Computed values

HSE06 predicts that MgZn3Si4O12 (C2) has a theoretical bandgap of 5.61 eV.
mBJ gives K2CaH3F (Immm) (-1% biaxial strain in the (001) plane) a theoretical bandgap of 5.70 eV.
HSE06 predicts that HfPd₅ (#10) has a theoretical bandgap of 0.00 eV.
DSH predicts that AcNaSe₂Sr₂Te₂ (#10) has a theoretical bandgap of 2.60 eV.
r²SCAN predicts that Ag₂CaGeS₄ (#23) (uniaxial [100] strain of +1.5%) has a theoretical bandgap of 0.60 eV.
HSE06 gives zinc-blende GaSb (#216) (biaxial ε∥ = +0.8%, (111) plane) a theoretical bandgap of 0.66 eV. Experiment gives unstrained GaSb (zinc blende, F-43m) a band gap of 0.72 eV (300 K, optical absorption).
GW (G0W0@HSE06) gives AlAuSe₂ (#122) (at the lattice parameters of AgAlSe₂) a theoretical bandgap of 1.34 eV.
HSE06 predicts that BMg₃N₃ (#176) has a theoretical bandgap of 3.24 eV.
HSE06 predicts that LaNiSi (I41md) has a theoretical bandgap of 0.00 eV. Measurements on it find a band gap of 0 eV (a metal, no gap).
HSE06 gives I₅LiRb₄ (#166) a theoretical bandgap of 4.62 eV.
M06-SX gives MgIn2Se4 (R-3m) a theoretical bandgap of 1.63 eV.
PBEsol+SOC predicts that Re2CoSn3 (Cmmm) has a theoretical bandgap of 0.00 eV.
HSE06 gives Cd₃HgS₂Te₂ (#156) (at the lattice parameters of HgZn₃S₂Te₂) a theoretical bandgap of 0.63 eV.
PBEsol+DMFT gives Al₂PtRh (#139) a theoretical bandgap of 0.00 eV.
HISS predicts that Br₂CaZn (#166) has a theoretical bandgap of 3.03 eV.
HSE06 predicts that Al₂CO (#115) has a theoretical bandgap of 1.94 eV.
HSE06+D3(BJ) gives HfZr2S3Se3 (P3m1) a theoretical bandgap of 1.02 eV.
PBEsol gives Al₅Mg (#189) (at the lattice parameters of MgGa₅) a theoretical bandgap of 0.00 eV.
HSE06 gives MoNb₃W₄ (#8) (biaxial ε∥ = -0.75%, (001) plane) a theoretical bandgap of 0.00 eV.
HSE06 gives Au₄CuSn (#65) a theoretical bandgap of 0.00 eV.
LDA+SOC predicts that AlCo₂Ge₅Ni₄ (#139) has a theoretical bandgap of 0.00 eV.
HSE06 gives Ag2Ga2Te3S (C2) a theoretical bandgap of 1.37 eV.
r²SCAN predicts that Be₃Ca (#194) has a theoretical bandgap of 0.00 eV.
HSE06 gives S₄SnZr (#82) a theoretical bandgap of 2.41 eV.
HSE06 gives BrCl₃CsOV (#1) (biaxial ε∥ = -2%, (100) plane) a theoretical bandgap of 2.12 eV.
HSE06 gives K3Ag3Bi2 (R-3m) a theoretical bandgap of 1.54 eV.
HSE06 gives MgO₃V (#63) (uniaxial [001] strain of -1%) a theoretical bandgap of 4.08 eV.
LDA predicts that Cr₅Ti (#12) (biaxial ε∥ = -1.6%, (010) plane) has a theoretical bandgap of 0.00 eV.
HSE06 gives Al₂O₃ (#58) a theoretical bandgap of 5.23 eV. Experiment gives Al2O3 (corundum, R-3c) a band gap of 9.1 eV (300 K, normal-incidence specular reflectance).
HSE06 gives PdRh (#141) a theoretical bandgap of 0.00 eV.
r2SCANh gives BrClH₂O₂PbSr (#8) (uniaxial [100] strain of +1%) a theoretical bandgap of 4.41 eV.
PBEsol gives Br₄InKRb₂ (#10) (uniaxial [001] strain of +2%) a theoretical bandgap of 2.94 eV.